{"formula": "B12MgSi2", "sg": "Cmc2_1", "xc": "the RPA on formation and cohesion (on r2SCAN's orbitals)", "formation energy from exact exchange plus RPA correlation (EXX+RPA) [eV per atom]": -0.11, "cohesive energy in the random-phase approximation [eV per atom]": 5.27}
{"formula": "NbRhGe", "sg": "Pnma", "xc": "the RPA on formation and cohesion (on r2SCAN's orbitals)", "formation energy from exact exchange plus RPA correlation (EXX+RPA) [eV per atom]": -0.68, "cohesive energy in the random-phase approximation [eV per atom]": 6.17}
{"formula": "BaCs3K7Sb4", "sg": "R3m", "xc": "the RPA on formation and cohesion (on r2SCAN's orbitals)", "formation energy from exact exchange plus RPA correlation (EXX+RPA) [eV per atom]": -0.62}
{"formula": "BaLi4Te3", "sg": "R-3m", "xc": "the RPA on formation and cohesion (on r2SCAN's orbitals)", "formation energy from exact exchange plus RPA correlation (EXX+RPA) [eV per atom]": -1.42, "cohesive energy in the random-phase approximation [eV per atom]": 3.19}
{"formula": "Al5BeRh6", "sg": "P4/mmm", "xc": "the RPA on formation and cohesion (on r2SCAN's orbitals)", "formation energy from exact exchange plus RPA correlation (EXX+RPA) [eV per atom]": -1.05, "cohesive energy in the random-phase approximation [eV per atom]": 5.48}
{"formula": "wurtzite beryllium monosulfide", "measured": "BeS (F-43m): cohesive energy 4.33 eV per atom; BeS (sphalerite, F-43m): formation enthalpy -56.1 kcal/mol (powder)", "xc": "the RPA on formation and cohesion (on r2SCAN's orbitals)", "formation energy from exact exchange plus RPA correlation (EXX+RPA) [eV per atom]": -1.32, "cohesive energy in the random-phase approximation [eV per atom]": 4.29}
{"formula": "CoPSe", "sg": "Pmn21", "xc": "the RPA on formation and cohesion (on r2SCAN's orbitals)", "remark": "from ferromagnetic hcp Co", "formation energy from exact exchange plus RPA correlation (EXX+RPA) [eV per atom]": -0.47}
{"formula": "Al4Pt7Y", "sg": "I4/mmm", "xc": "the RPA on formation and cohesion (on r2SCAN's orbitals)", "formation energy from exact exchange plus RPA correlation (EXX+RPA) [eV per atom]": -1.06, "cohesive energy in the random-phase approximation [eV per atom]": 5.75}
{"formula": "Al2CaNi", "sg": "Cmcm", "xc": "the RPA on formation and cohesion (on r2SCAN's orbitals)", "formation energy from exact exchange plus RPA correlation (EXX+RPA) [eV per atom]": -0.45, "cohesive energy in the random-phase approximation [eV per atom]": 3.51}
{"formula": "B2CoMg2Rh5", "sg": "P4/mbm", "xc": "the RPA on formation and cohesion (on r2SCAN's orbitals)", "remark": "from ferromagnetic hcp Co", "formation energy from exact exchange plus RPA correlation (EXX+RPA) [eV per atom]": -0.44}
{"formula": "cristobalite-type phosphoryl nitride", "sg": "I2_12_12_1", "measured": "PON (alloy, I-42d): formation enthalpy -371.7 kJ/mol (298 K, high-temperature solution calorimetry in sodium molybdate melt)", "xc": "the RPA on formation and cohesion (on r2SCAN's orbitals)", "formation energy from exact exchange plus RPA correlation (EXX+RPA) [eV per atom]": -1.15, "cohesive energy in the random-phase approximation [eV per atom]": 4.67}
{"formula": "strontium manganate(VI)", "sg": "I4_1/a", "xc": "the RPA on formation and cohesion (on r2SCAN's orbitals)", "remark": "from α-Mn", "formation energy from exact exchange plus RPA correlation (EXX+RPA) [eV per atom]": -2.05}
{"formula": "CaO9Ti4", "sg": "P4/n", "xc": "the RPA on formation and cohesion (on r2SCAN's orbitals)", "remark": "from hcp Ti", "formation energy from exact exchange plus RPA correlation (EXX+RPA) [eV per atom]": -3.17}
{"formula": "diboron trioxide", "sg": "R-3c", "measured": "B2O3 (phase not stated): formation enthalpy -1260 kJ/mol (298 K), cohesive energy 748.81 kcal/mol (single crystal, 0 K)", "xc": "the RPA on formation and cohesion (on r2SCAN's orbitals)", "formation energy from exact exchange plus RPA correlation (EXX+RPA) [eV per atom]": -2.53, "cohesive energy in the random-phase approximation [eV per atom]": 6.25}
{"formula": "TaNiSn", "sg": "F-43m", "xc": "the RPA on formation and cohesion (on r2SCAN's orbitals)", "remark": "from white Sn", "formation energy from exact exchange plus RPA correlation (EXX+RPA) [eV per atom]": -0.14}
{"formula": "CoIr", "sg": "P-6m2", "xc": "the RPA on formation and cohesion (on r2SCAN's orbitals)", "remark": "from ferromagnetic hcp Co", "formation energy from exact exchange plus RPA correlation (EXX+RPA) [eV per atom]": -0.07}
{"formula": "LaYH4", "sg": "P4/mmm", "xc": "the RPA on formation and cohesion (on r2SCAN's orbitals)", "formation energy from exact exchange plus RPA correlation (EXX+RPA) [eV per atom]": -0.70}
{"formula": "CuScSi", "sg": "P-62m", "xc": "the RPA on formation and cohesion (on r2SCAN's orbitals)", "formation energy from exact exchange plus RPA correlation (EXX+RPA) [eV per atom]": -0.64, "cohesive energy in the random-phase approximation [eV per atom]": 4.53}
{"formula": "KSb", "sg": "P21/c", "measured": "formation enthalpy -83 kJ/mol (298 K, thermochemical tables)", "xc": "the RPA on formation and cohesion (on r2SCAN's orbitals)", "formation energy from exact exchange plus RPA correlation (EXX+RPA) [eV per atom]": -0.52}
{"formula": "AsB2", "sg": "C2/m", "xc": "the RPA on formation and cohesion (on r2SCAN's orbitals)", "formation energy from exact exchange plus RPA correlation (EXX+RPA) [eV per atom]": -0.15, "cohesive energy in the random-phase approximation [eV per atom]": 4.82}
{"formula": "S3Sn", "sg": "P2_1/m", "xc": "the RPA on formation and cohesion (on r2SCAN's orbitals)", "remark": "from white Sn", "formation energy from exact exchange plus RPA correlation (EXX+RPA) [eV per atom]": -0.36}
{"formula": "FeSi-type SiTc", "xc": "the RPA on formation and cohesion (on r2SCAN's orbitals)", "formation energy from exact exchange plus RPA correlation (EXX+RPA) [eV per atom]": -0.47, "cohesive energy in the random-phase approximation [eV per atom]": 6.17}
{"formula": "NiAs-type MgS", "sg": "P63/mmc", "measured": "MgS (Fm-3m): formation enthalpy -346 kJ/mol (298.15 K), cohesive energy 185 kcal/mol (six-coordinate structure)", "xc": "the RPA on formation and cohesion (on r2SCAN's orbitals)", "formation energy from exact exchange plus RPA correlation (EXX+RPA) [eV per atom]": -1.73, "cohesive energy in the random-phase approximation [eV per atom]": 3.78}
{"formula": "perovskite BiO3Rh", "xc": "the RPA on formation and cohesion (on r2SCAN's orbitals)", "formation energy from exact exchange plus RPA correlation (EXX+RPA) [eV per atom]": -1.06, "cohesive energy in the random-phase approximation [eV per atom]": 4.17}
{"formula": "lanthanum diiodide", "sg": "I4/mmm", "xc": "the RPA on formation and cohesion (on r2SCAN's orbitals)", "formation energy from exact exchange plus RPA correlation (EXX+RPA) [eV per atom]": -1.58}